With HSE06 hybrid DFT, we obtain for CrVO4-type GaPO4 (Cmcm) a calculated min. direct gap of 5.56 eV and a density of 4.38 g/cm3. In experiments on GaPO4 (P3121), the band gap is 7.1 eV. In experiments on GaPO4 (trigonal (quartz form), P3121), the density is 3.54 g/cm³ (X-ray density).
Calculations on MnIrTe4 (P-3m1, no. 164) with r2SCAN meta-GGA yield a total magnetic moment per atom of 0.00 μ_B/atom.
Calculations on the (210) face of Sr3BN3 (P4/mmm, no. 123) with r²SCAN+rVV10 yield a γ_surf of 0.89 J m-2.
Calculations on ordered In0.25Al0.75Sb (P-4m2, no. 115) with r²SCAN+rVV10 yield a total magnetic moment per atom of 0.00 μ_B/atom.
With r2SCAN meta-GGA, we obtain for KCaReO5 (P4/nmm, no. 129) a density of 3.95 g/cm3, an energy relative to the most stable decomposition products of -1 meV/atom and an energy of cohesion of 5.43 eV atom⁻¹.
With r2SCAN meta-GGA, we obtain for WIr (P2/m, no. 10) a density of 20.94 g/cm3, an energy relative to the most stable decomposition products of 42 meV/atom, an energy of cohesion of 7.80 eV atom⁻¹ and a density of states at the Fermi level of 0.58 per eV per atom.
With rev-vdW-DF2, we obtain for BiSn5Se6 (C2/m, no. 12) a volume per atom of 27.6 Å3/atom.
With r2SCAN meta-GGA, we obtain for V3Mn4Co (Im-3m, no. 229) a largest atom-resolved magnetic moment of 2.83 μB, a saturation magnetization of 0.55 T and a magnitude of the spin polarization at the Fermi level of 0.00 %.
With r²SCAN+D4, we obtain for the (401) surface of Bi2SeS2 (C2/m) a γ_surf of 0.27 J m-2.
With r2SCAN meta-GGA, we obtain for ordered Mg0.125Zn0.875O (Cm, no. 8) a total magnetic moment per atom of 0.00 μ_B/atom.
Calculations on K2Sc12Ge3PS11 (C2, no. 5) with r2SCAN meta-GGA yield a total magnetic moment per atom of 0.00 μ_B/atom.
With HSE06 hybrid DFT, we obtain for La2BeO4 (Pnma) a volume per atom of 14.9 Å3/atom.
Calculations on Cs3Ti5O11 (P21/m) with a learned potential, on slabs that it relaxed and DFT didn't yield a weighted surface energy ⟨γ⟩ from the Wulff construction (slabs optimised with an ML potential, not with DFT) of 0.34 J m-2, a percentage area of the dominant form in the equilibrium habit, from slabs optimised with a machine-learned interatomic potential and not DFT of 64 %, a flatness of the equilibrium crystal shape from slabs relaxed with a machine-learning potential rather than DFT of 3.41, an elongation of the equilibrium crystal shape from slabs relaxed with a machine-learned potential rather than DFT of 1.02 and a Wulff shape sphericity (MLIP-relaxed slabs, no DFT relaxation) of 0.68.
With r²SCAN+rVV10, we obtain for the (201) surface of InGaI3 (P21/c) a γ_surf of 0.19 J m-2.
With r2SCAN meta-GGA, we obtain for the (001) face of Ru4Zn2Si3 (P4/mmm, no. 123) (remark: on the second side of (001), next to Ru and Zn) an energy barrier for dissociating gaseous H2 on the surface (r²SCAN) of 1.33 eV, an E_FS(H2 dissociation, adjacent fragments, r²SCAN) of 0.42 eV and a r2SCAN transition-state energy for H2 dissociation of 1.33 eV.
Calculations on B7O2N5F2 (P21, no. 4) with r2SCAN meta-GGA yield an optical dielectric constant calculated with r2SCAN of 2.83.